Calculated properties

formula; space group; case; functional; remark; result; measured
TiCrRuSi; No. 216; -; r2SCAN; -; volume 13.2 Å³/atom; -
Ag₂VO₄; No. 227; -; a learned potential, on a structure that the potential relaxed and DFT didn't; -; "volume by a learned potential, on a structure that it relaxed and DFT didn't 12.59 Å³ per atom; formation energy by a learned potential, on a structure that it relaxed and DFT didn't -1.153 eV per atom; energy above rivals by a learned potential, on a structure that it relaxed and DFT didn't 126 meV per atom"; -
Fe13Ni3; Amm2; -; r2SCAN+DMFT at 600 K with a fixed double counting; -; "magnetic ions' share of the states at the poorer edge of the gap by DMFT, taken as 0 if there is no gap or a wide band sets it 0.00 %; mean lasting moment of the Fe atoms by DMFT 1.87 μB"; -
AgBi2SbO6; Pbcn; -; r2SCAN+rVV10; -; net moment 0.00 μB/atom; -
CuAsTe(100) surface; No. 62; -; r2SCAN; -; surface energy 0.35 J/m2; -
SrCu₃O₄; No. 223; -; r2SCAN+U; -; "density 6.20 g/cm³; energy above competing phases 68 meV/atom"; -
Ba₂AgC; No. 12; -; r2SCAN; the magnetic order is undecided; net moment 0.10 μB/atom; -
TaBF₈; No. 4; -; r2SCAN+rVV10; -; energy of formation -3.30 eV/atom; -
V₄CrB₄; No. 139; -; r2SCAN; -; volume 9.4 Å³/atom; -
TiTaF₇; No. 8; -; r2SCAN+U+rVV10; -; "density 4.78 g/cm³; energy above competing phases 90 meV/atom"; -
CoScVS₄; No. 91; -; r2SCAN+rVV10; -; net moment 0.43 μB/atom; -
CdCo₂S₃; No. 9; -; r2SCAN; -; "shear modulus 27 GPa; Young's modulus 72 GPa"; -
K₂ReCl₂F₄; No. 136; -; r2SCAN; the magnetic order is undecided; "largest atomic moment 1.44 μB; magnetisation 0.00 T; lead of parallel spins over the best other order 0.0 meV per magnetic atom"; -
B31 nickel monosilicide; -; -; r2SCAN; -; "density 6.06 g/cm³; energy above competing phases -28 meV/atom; cohesive energy 5.14 eV/atom; states at Fermi level 0.25 per eV per atom"; density 5.86 g/cm³ (B31 (MnP type))
PtAu₂ZrO₅; No. 31; -; r2SCAN+rVV10; -; net moment 0.01 μB/atom; -
Ni₆FeO₇; No. 5; -; r2SCAN+U; -; net moment 0.00 μB/atom; -
TlAgSe; No. 129; -; HSE06 with spin-orbit coupling; -; "excess of the least direct gap over the band gap by HSE06 with spin-orbit coupling 0.43 eV; narrowing of HSE06's band gap by spin-orbit coupling 0.10 eV"; -
LiSi3BO8; P-1; -; r2SCAN; -; net moment 0.00 μB/atom; -
Fe3VS4; P63mc; -; HSE06; -; calculated band gap 1.67 eV; -
Fe₃(PO₄)(OH)₆·3H₂O; No. 12; -; r2SCAN+U+rVV10, by a search for non-collinear orders; -; net moment with spins free to turn 0.00 μB per formula unit; -
ErMn₃B; No. 99; -; r2SCAN; 4f moments left out; net moment 1.71 μB/atom; -
Mn₂Ru₂Al; No. 139; -; r2SCAN; -; "largest atomic moment 3.52 μB; magnetisation 0.00 T; size of the spin polarisation at Fermi level 0.00 %; lead of parallel spins over the best other order -222.2 meV per magnetic atom"; -
1T-niobium disulphide; No. 164; double counting: fixed, bands: r2scan, kelvin: 600; r2SCAN+DMFT at 600 K with a fixed double counting, paramagnetic; -; "paramagnet's gap by DMFT 0.0 eV; mass enhancement by DMFT 1.10; paramagnet's largest lasting local moment along one axis by DMFT 0.15 μB; largest instantaneous local moment along one axis by DMFT 1.66 μB"; NbS2 (P63/mmc): band gap 0 eV (a metal, no gap)
InGa5N4; Cm; -; r2SCAN; -; "density 6.35 g/cm³; energy above competing phases 22 meV/atom; cohesive energy 4.08 eV/atom; states at Fermi level 0.07 per eV per atom"; -
CaMg₄Te₅; No. 194; -; r2SCAN+rVV10; the crystal is unstable; energy to give off solid Te 1.98 eV per Te atom; -
YSnRuO₆; No. 163; -; r2SCAN; -; bulk modulus 158 GPa; -
TiNbNi₂; No. 123; -; r2SCAN; -; "density 7.80 g/cm³; energy above competing phases 90 meV/atom; cohesive energy 5.35 eV/atom; states at Fermi level 0.81 per eV per atom"; -
Cs₄CuSb₃; No. 4; -; r2SCAN; -; volume 45.5 Å³/atom; -
SnGeSi₂; No. 2; no spin; r2SCAN; -; "density 4.20 g/cm³; cohesive energy 4.07 eV/atom; states at Fermi level 0.093 per eV per atom"; -
TaNbSb₂; No. 12; -; r2SCAN+rVV10; -; energy of formation -0.25 eV/atom; -
NaFeGeO₄; No. 62; -; r2SCAN; -; "largest atomic moment 3.83 μB; magnetisation 0.00 T; lead of parallel spins over the best other order -36 meV per magnetic atom"; -
Zr2TiC3; P-3m1; (10-12) surface; r2SCAN; -; work function 4.18 eV; -